Computed values

Calculations on PtNiGeSi (P21/m) with r2SCAN+rVV10 yield a formation energy of -0.49 eV/atom.
Calculations on YTaW4 (F-43m) with MACE-MPA-0 (machine-learned potential) yield a shear modulus (Hill average) of 71.49 GPa, a Young's modulus (Hill average) of 193.7 GPa, an elastic constant C11 of 303.5 GPa, an elastic constant C12 of 181.8 GPa, an elastic constant C44 of 79.63 GPa and a Poisson's ratio (Hill average) of 0.355.
Calculations on half-Heusler CoZrSb with PBEsol yield a mean electron effective mass of 1.69 m_e.
Calculations on carbon-site nitrogen (N_C) in hexagonal tungsten carbide (site fraction 1/18) with PBEsol yield a lattice constant a of 2.900 Å, a lattice constant c of 2.829 Å, a mean distance from the doped site to its 6 nearest neighbours of 2.195 Å and a change in volume per atom of -0.191 %.
With HSE03, we obtain for a sheet of alpha-GeSe (Pnma) (2 layers) an electron affinity of 3.44 eV. Measurements on GeSe (Pnma) find an electron affinity of 4.27 eV (ionisation energy less the band gap).
Calculations on yttrium-site lanthanum (La_Y) in yttrium(III) oxide (Y₂O₃) (R-3c) (site fraction 1/12) with PBEsol yield a theoretical widest gap near the Fermi level of 4.213 eV and a theoretical gap between filled and empty levels of 4.213 eV. In experiments on undoped Y2O3 (cubic, Ia-3), the band gap is 5.6 eV.
Calculations on Ga₄AlN₅ (gallium aluminum nitride) (I-4) with PBEsol yield a bulk modulus of 191 GPa.
Calculations on a thin (111)-oriented layer of copper (Cu) (around 10 angstroms thick, outermost copper swapped out for nickel) with PBEsol yield a work function of 5.29 eV.
With PBEsol, we obtain for the (001) facet of NaCl-type silver(I) chloride (t_film = 13.6 Å) a mean distance to the nearest neighbour of 2.700 Å, a distance between the film's outermost nuclei of 11.05 Å and a shortest distance between two atoms of 2.668 Å.
Calculations on Hf3ZrNb4N8 (P-6m2) with PBEsol yield a formation energy of -1.56 eV/atom.
Calculations on the (110) facet of ScVSi₄ (scandium vanadium silicide) (F222) (t_film = 6.2 Å) with PBE yield a theoretical band gap of 0.00 eV.
With r²SCAN, we obtain for intermetallic Cu₂HfZr₃ (Cm) (remark: doubtful: it includes the strain energy of another functional's geometry) an energy of mixing from CuZr2 and CuHf2 in the C2/m structure of 3.955 meV/atom.
With LDA, we obtain for the (110) facet of B2 RhMg (t_film = 6.6 Å) (remark: doubtful: it includes the strain energy of another functional's geometry) a surface energy of 1.87 J/m2.
With r²SCAN, we obtain for zinc-blende cadmium(II) sulfide a volume of 25.5 Å³/atom. Experiment gives it a volume of 24.81 Å³/atom (diffraction).
Calculations on the (100) surface of orthorhombic PtSi (Pnma) (5.6 Å film) with LDA (remark: doubtful: it includes the strain energy of another functional's geometry) yield a surface energy of 1.85 J/m2.
Calculations on a neutral N vacancy (site 2 of 8) in GeSi2N4 (Pm) (28-atom cell) with LDA yield a mean outward shift of the defect site's first shell of neighbours of -0.076 Å and a largest shift of a host atom of 0.415 Å.
With PBEsol, we obtain for the (11-20) facet of MgCdSTe (P3m1) (t_film = 6.5 Å) an electron affinity of 3.76 eV.
With PBEsol, we obtain for neutral interstitial hydrogen (Hᵢ) in iridium dioxide (IrO₂) (P4₂/mnm) (biaxially strained by +0.75% in the (001) plane, cell of 24 atoms) a density of states within about 0.4 eV of the Fermi level of 0.445 states/eV per atom.
With PBEsol, we obtain for B2 PtAl (Pm-3m) a volume of 14.3 Å³/atom.
Calculations on the neutral palladium vacancy (V_Pd) in intermetallic Co₂PtPd (Cmmm) (32-atom supercell) with revTPSS yield a density of states within about 0.4 eV of the Fermi level of 1.138 states/eV per atom, a spin polarisation near the Fermi level of -68.31 %, a net spin moment of the cell of 37.02 μB and a largest spin moment on one atom of 2.008 μB.
Calculations on antifluorite K2Se (Fm-3m) with r²SCAN yield a theoretical band gap of 2.54 eV.
Calculations on copper monoselenide (CuSe) (F-43m) with PBE+D4 yield a density of states within about 0.2 eV of the Fermi level of 0.811 states/eV per atom and a mean Fermi velocity of 5.243 10⁵ m/s.
With PBEsol, we obtain for the (0001) facet of corundum vanadium trioxide (R-3c) (t_film = 4.7 Å) a theoretical band gap of 0.00 eV. Experimentally, bulk V2O3 (monoclinic, antiferromagnetic insulator, C2/c) has a band gap of 0.75 eV (single crystal, optical conductivity).
With HSE06@PBE, we obtain for the (10-10) facet of Ga₅AlN₆ (gallium aluminum nitride) (P31m) (t_film = 4.8 Å) a theoretical smallest direct gap of 2.487 eV.